First-principles data

At the PBE0 level, Ga3InPSb3 [No. 38] (-3% biaxial strain in the (100) plane) shows a calculated Eg (direct) of 1.166 eV and a median of the energy distribution of optical transitions of 4.823 eV.
At the rVV10 level, tantalum disulfide [No. 42] shows a volume of 20 Å3/atom. In experiments on TaS2 (P63/mmc), the volume is 19.18 Å³/atom (diffraction).
At the DFT-PBEsol level, cobalt monogermanide [No. 191] shows a stiffness matrix element C33 of 358.1 GPa, a stiffness matrix element C44 of 95.81 GPa, a ν (Hill average) of 0.256, a polycrystalline longitudinal elastic wave velocity vl of 6.276 km/s, a transverse acoustic velocity vT in polycrystalline form of 3.595 km/s and a θD from elastic constants of 501.2 K. Experimentally, CoGe (P213) has a Debye temperature of 403 K (calorimetric, T^3 term of the low-temperature heat capacity).
At the MACE-MPA-0 (machine-learned potential) level, Fe4Co4Mn [No. 139] (remark: without LO-TO splitting) shows a highest Γ-point phonon frequency of 211 1/cm.
According to HSEsol, PbZr2SrBa2O9 [No. 164] has a calculated bandgap energy of 4.6 eV.
According to DFT-HSE06, potassium hexafluorobismuthate [No. 148] has a calculated bandgap energy of 5.5 eV.
At the DFT-PBEsol level, MgCd4S5 [No. 119] shows a B0 of 61 GPa.
At the DFT-PBEsol level, CoZr4Se8 [No. 12] shows a volume of 21 Å3/atom.
According to MACE-MPA-0 (machine-learned potential), BaPtTeO6 [P312] has a B0 of 89 GPa.
At the HISS level, Cd2Cu9Ge [No. 123] shows a calculated bandgap energy of 0.0 eV.
At the EAM (force field) level, Cu2Ni3 [No. 166] shows a volume of 11 Å3/atom.
At the DFT (LDA) level, C30H16N9 [No. 2] (at 2 GPa) shows a largest on-site spin moment of 0.000 μB.
At the HISS level, ZrPt2Ni [I4/mmm] shows a min. optical phonon freq. at Γ (imag. as negative) of 111.9 1/cm.
At the SevenNet-l3i5 (machine-learned potential) level, Mg3WAu12 [P4/mmm] shows a Hill shear modulus of 14.85 GPa, an isotropic Young's modulus in the Voigt–Reuss–Hill (VRH) scheme of 42.85 GPa, a stiffness matrix element C11 of 149.5 GPa, a stiffness matrix element C12 of 114.5 GPa, a stiffness matrix element C13 of 113.5 GPa and a stiffness matrix element C33 of 143.8 GPa.
At the MACE-MPA-0 (machine-learned potential) level, In2AgSb [No. 123] shows a volume of 27 Å3/atom.
According to DFT-HSE06, NiN4H6O4 [C2/m] has a photon energy at which the absorption coefficient reaches 10 μm⁻¹ of 4.467 eV, a reflectance (589 nm) of 8.229 %, a refractive index at 589 nm of 1.804, an optical extinction coefficient at a wavelength of 589 nm of 0.000, a refractive index at 193 nm of 1.833 and an optical extinction coefficient at a wavelength of 193 nm of 0.591.
At the DFT-PBEsol level, VGaO3 [R3c] shows an enthalpy of formation of -2.1 eV/atom.
According to r2SCAN+SOC, Pt2Tl3 [P-3m1] has a density of states N(E) averaged over approximately EF ± 0.2 eV of 0.243 states/eV per atom.
According to BEEF-vdW, K2LaNb5O15 [P4/mbm] (-1.2% biaxial strain in the (001) plane) has a hole effective mass (harmonic mean over directions) of 2.373 mₑ, an E_strained − E_unstrained of 4.408 meV atom⁻¹ and a mean biaxial stress (tension positive) of -4.027 GPa.
According to DFT-r2SCAN, LaCrCl2F4 [I4/mmm] (spins alternating (110) planes) has a volume of 23 Å3/atom.
According to DFT-PBEsol, PdK2Se2 [No. 36] has a θD from elastic constants of 184.1 K.
According to DFT-r2SCAN, VZrN2 [No. 156] has an enthalpy of formation of -1.5 eV/atom.
According to DFT-r2SCAN, AuAgCo4Zr6 [No. 139] (-0.5% uniaxial strain along [001]) has a volume of 17 Å3/atom.
At the DFT-r2SCAN level, CrFrF6 [No. 166] (spins alternating (10-10) planes) shows a net spin moment of 0.0 μ_B/atom.